Benchmark for MnP-type PtGe

Debye temperature: calculated: r2SCAN meta-GGA 283 K; GGA-PBEsol 281.5 K; r2SCAN, from the elastic constants 282 K | lab: 274 K (orthorhombic MnP-type, ceramic, calorimetric, low-temperature specific heat fit below 6 K)
Band gap: calculated: HSE12s 0.00 eV; r2SCAN+SOC 0.00 eV; DFT-LDA 0.00 eV; optB88-vdW 0.00 eV; LDA (VWN) 0.00 eV; LDA (VWN)+SOC 0.00 eV; vdW-DF2 0.00 eV; r2SCAN meta-GGA 0.00 eV; HSE06 hybrid DFT 0.00 eV; MS2 0.00 eV; GGA-PBEsol 0.00 eV; HSE12s+SOC 0.00 eV; optB86b-vdW 0.00 eV; GGA-PBE 0.00 eV | lab: 0 eV (B31, a metal, no gap)
Superconducting temperature: calculated: anisotropic Eliashberg theory in r2SCAN 0.1 K; r2SCAN meta-GGA 0 K; anisotropic Eliashberg theory in PBEsol 0 K; isotropic Eliashberg theory in r2SCAN 0 K; isotropic Eliashberg theory in PBEsol 0 K; PBEsol + spin-orbit coupling 0 K | lab: 0.4 K (B31)
Formation energy: calculated: PET-OMat (a learned potential that was trained on PBE), at its own relaxed structure and not DFT's -0.464 eV/atom; r2SCAN+D4 -0.476 eV/atom; vdW-DF3-opt2 -0.453 eV/atom; r2SCAN+SOC -0.434 eV/atom; SevenNet-l3i5 (machine-learned potential) -0.489 eV/atom; the RPA on formation and cohesion (on r2SCAN's orbitals) -0.45 eV/atom; r2SCAN, corrected for spin-orbit coupling -0.438 eV/atom; GGA-PBEsol -0.507 eV/atom; PET-OMAD-S (machine-learned potential) -0.51 eV/atom; DFT-LDA -0.511 eV/atom; OFR2 -0.471 eV/atom; BLYP -0.385 eV/atom; rVV10 -0.407 eV/atom; r2SCAN-L -0.411 eV/atom | lab: -90.79 kJ/mol, or -0.4705 eV/atom (formation enthalpy, direct synthesis calorimetry); -91 kJ/mol, or -0.47 eV per atom (formation enthalpy, by direct synthesis calorimetry)
Volume: calculated: RPBE 17.21 Å³/atom; PET-OMATPES (a learned potential that was trained on r2SCAN), at its own relaxed structure and not DFT's 16.39 Å³/atom; SevenNet-0 (machine-learned potential) 16.86 Å³/atom; revPBE+D3 15.99 Å³/atom; rev-vdW-DF2 16.63 Å³/atom; revPBE 17.12 Å³/atom; rMS-RPBEl 16.23 Å³/atom; r2SCAN meta-GGA 16.42 Å³/atom; GGA-PBEsol 16.17 Å³/atom; DFT-LDA 15.81 Å³/atom; revTPSS 16.07 Å³/atom; HSE06 hybrid DFT 16.25 Å³/atom; vdW-DF2 19.15 Å³/atom; GGA-PBE 16.87 Å³/atom | lab: 16.08 Å³/atom (diffraction)